DFT results

ordered In0.1Ga0.1Al0.8As0.8Sb0.2 (space group C2)
functional: PET-OMAD-S (machine-learned potential)
G_H: 31.96 GPa
Young's modulus E in the Hill approximation: 81.72 GPa
ω_max(Γ) of the simulation cell: 367.6 cm-1
energy of mixing ΔE_mix (reference states: GaAl4As4Sb and InAl4As4Sb, both in space group Imm2): 0.954 meV atom⁻¹
Poisson's ratio (Voigt–Reuss–Hill average): 0.279
Vickers hardness (empirical model): 4.826 GPa

zinc telluride (space group P4/nmm)
functional: r²SCAN+rVV10+SOC
volume per atom: 27.6 Å³ per atom
experiment: ZnTe (F-43m): volume = 28.22 Å³/atom (diffraction)

MgYAl (space group P63/mmc), (10-10) face, slab thickness = 17.4 Å
functional: LDA
density of states within about 0.2 eV of the Fermi energy: 0.686 states/eV per atom

Pd2Au3In2, (100) film, about 9 Å thick (on the ordered crystal's own axes), with Sn for the outermost Pd
functional: mBEEF
remark: doubtful
density of states within about 0.2 eV of the Fermi energy: 0.389 states/eV per atom